La$_{3}$Cu$_{4}$As$_{4}$O$_{2}$ (I4/mmm) by r²SCAN => size of the O NMR quadrupolar coupling C$_{Q}$ 0.398 MHz, highest zero-field quadrupole resonance frequency of the O nuclei 0.119 MHz
potassium copper vanadium sulfide (K$_{2}$CuVS$_{4}$) (Fddd) by r²SCAN+rVV10 shifted to the HSE06 gap => calculated E$_{onset}$ − E$_{g}$ 0.25 eV, direct absorption onset at α = 10 μm⁻¹ 2.73 eV, direct contribution to the absorption coefficient at 589 nm 0.00 per μm, η$_{max}$ of an ideal 0.5 μm thick solar cell (direct transitions only) 10.4 %
RhIrO4 (I41md) by r²SCAN => rigidity modulus 106 GPa, elastic modulus 283 GPa, transverse contraction ratio 0.33, mass density 9.47 g/cm³, incompressibility K 275 GPa, universal anisotropy index A^U 3.0
hexagonal Gd$_{2}$O$_{2}$S by HSE06 => calculated smallest direct band-gap energy E$_{g}$,dir 4.31 eV; vs experiment: optical gap 4.6 eV (roughly, at an unstated temperature)
AuZnIn$_{2}$ intermetallic (Amm2) by r²SCAN => density of states at the Fermi level with spin-orbit coupling 0.30 per eV per atom
CaCo$_{4}$Zn$_{8}$ intermetallic (I4/mmm) by r²SCAN => formation energy -0.1 eV/atom
C6H16N6O10Zn (C2/c) by r²SCAN+rVV10 => electron effective mass along a direction 2° from [101] 6.3 m0, effective mass of electrons along the crystallographic b axis 13 m0, electron effective mass along a direction 14° from [10−1] 16 m0
LiMg2Pt5 (I4/mmm) by r²SCAN => average Bader volume per Li atom 3.1 Å^3, average Bader volume per Mg atom 5.1 Å^3, average Bader volume per Pt atom 21.2 Å^3
Ti$_{2}$IBrCl$_{2}$ (Pmn2$_{1}$) by r²SCAN+U+rVV10 => DOS effective mass m*$_{DOS}$ (holes) 11 m0, valence band effective density of states N$_{v}$ at room temperature 9e+20 cm^-3, energy offset ΔE to the next same-spin valence band 0.00 eV
chromium manganese boride (CrMn$_{2}$B$_{4}$) (Immm) by r²SCAN => real part of the dielectric constant at a wavelength of 633 nm 3.9, Im(ε) at 633 nm 23
C$_{17}$H$_{23}$NO$_{4}$ (P1) by r²SCAN+rVV10 shifted to the HSE06 gap => long-wavelength refractive index 1.67, ion-clamped dielectric constant 2.79, index of refraction n for 589 nm light 1.69, Δn(λ → ∞) 0.114, Δn(589 nm) 0.127, V$_{d}$ 44
iron cobalt phosphide (FeCoP) (P-62m) by r²SCAN => formation energy -0.3 eV/atom
rubidium iridium hydride (Rb$_{3}$Ir$_{2}$H$_{9}$) (P6$_{3}$/mmc) by r²SCAN => cohesive energy with SOC 2.96 eV/atom
V(C$_{4}$O$_{4}$)F·2H$_{2}$O (P2$_{1}$/c) by r²SCAN+U+rVV10 => main component V$_{zz}$ of the EFG tensor at V -8.25 ×10²¹ V/m², electric field gradient asymmetry η at the vanadium nucleus 0.27, size of the V NMR quadrupolar coupling C$_{Q}$ 10.4 MHz, highest zero-field quadrupole resonance frequency of the V nuclei 2.21 MHz, main component V$_{zz}$ of the EFG tensor at F 11.0 ×10²¹ V/m², electric field gradient asymmetry η at the fluorine nucleus 0.25
Mg2Pt3Cu (Cmmm) by r²SCAN => volume-specific absorption cross-section σ$_{abs}$/V of a small sphere in H₂O (400–700 nm) 19 μm²/μm³, volume-specific absorption cross-section σ$_{abs}$/V of a small sphere in H₂O (700–1350 nm) 5.2 μm²/μm³
YAuAl4Ge2 (R-3m) by r²SCAN => number of electrons in occupied 4s states per Ge atom 1.3, occupied Ge 4s band centre relative to E$_{F}$ -9.48 eV, number of electrons in occupied 4p states per Ge atom 3.2, occupied Ge 4p band centre relative to E$_{F}$ -3.44 eV
Ti$_{6}$NiGa$_{2}$ intermetallic (P-62m) by r²SCAN => net spin moment 0.0 μB/atom
Y$_{5}$IrAu$_{4}$ intermetallic (P4/mmm) by r²SCAN => R(450 nm) 31 %, R(550 nm) 37 %, R(633 nm) 48 %, R(650 nm) 53 %
thallium copper tin sulfide (TlCuSn$_{2}$S$_{4}$) (Cmcm) by r²SCAN => occupied Sn 5s band centre relative to E$_{F}$ -6.52 eV, number of electrons in occupied 5p states per Sn atom 1.8, number of electrons in occupied 3p states per S atom 4.7, occupied S 3p band centre relative to E$_{F}$ -3.51 eV
Rb$_{2}$SiSe$_{2}$S (C2/m) by HSE06 => calculated E$_{gap}$ 3.5 eV
Al$_{2}$S$_{2}$BrCl (Cm) by r²SCAN+rVV10 => minimum Al–Cl interatomic distance 2.10 angstrom, minimum Al–Br interatomic distance 2.25 angstrom, minimum Al–S interatomic distance 2.29 angstrom
strontium cobalt carbide (SrCoC) (P2$_{1}$/c) by r²SCAN => volume-specific absorption cross-section σ$_{abs}$/V of a small sphere in H₂O (400–700 nm) 18 μm²/μm³, volume-specific absorption cross-section σ$_{abs}$/V of a small sphere in H₂O (700–1350 nm) 5.1 μm²/μm³
InSnVBr6 (P312) by r²SCAN+U+rVV10 => number of electrons in occupied 3d states per V atom 3.6, occupied V 3d band centre relative to the VBM -1.50 eV, number of electrons in occupied 4p states per Br atom 5.4, occupied Br 4p band centre relative to the VBM -3.16 eV
manganese ruthenium nitride (Mn$_{3}$RuN) (Pmmm) by r²SCAN => bulk modulus K 147 GPa
YAuSe2 (Ima2) by HSE06 => calculated smallest direct band-gap energy E$_{g}$,dir 1.66 eV, calculated band gap with SOC 1.42 eV, calculated SOC-corrected minimum direct gap 1.61 eV
Zr6MnRu5 (Immm) by r²SCAN => formation energy -0.6 eV/atom
LaRuIn$_{2}$ intermetallic (Cmcm) by r²SCAN => number of electrons in occupied 5d states per La atom 2.1, occupied La 5d band centre relative to E$_{F}$ -2.58 eV, number of electrons in occupied 4f states per La atom 0.3, occupied La 4f band centre relative to E$_{F}$ -1.48 eV, number of electrons in occupied 4d states per Ru atom 7.5, occupied Ru 4d band centre relative to E$_{F}$ -1.90 eV
Ti2MoCo (P4/mmm) by r²SCAN => DOS at E$_{F}$ 0.79 per eV per atom
AgPbF6 (P-1) by r²SCAN => formation energy -1.8 eV/atom
MgIr$_{2}$Sn intermetallic (P4/mmm) by r²SCAN => bare conduction-electron plasma energy E$_{p}$ 4.29 eV, smallest eigenvalue of the unscreened plasma frequency tensor 3.82 eV, lowest plasmon energy 17.79 eV, solar absorptance of an opaque sample 45 %, VLT (10 nm film) 28 %, hyperbolic bandwidth 0.00 eV
Hf4AsTe5 (C2/m) by r²SCAN+rVV10 => plasma frequency 2.35 eV, RMS Fermi velocity 4.41 ×10⁵ m/s, ρ·λ 41.9 ×10⁻¹⁶ Ω m², smallest intraband plasma frequency 1.25 eV, plasma frequency along the direction where it is highest 3.31 eV, figure of merit ρλ along the optimal transport axis 21.4 ×10⁻¹⁶ Ω m²
strontium bismuth palladium oxide (Sr$_{2}$BiPdO$_{6}$) (P2$_{1}$/c) by r²SCAN => size of the Bi NMR quadrupolar coupling C$_{Q}$ 30.2 MHz, highest zero-field quadrupole resonance frequency of the Bi nuclei 4.84 MHz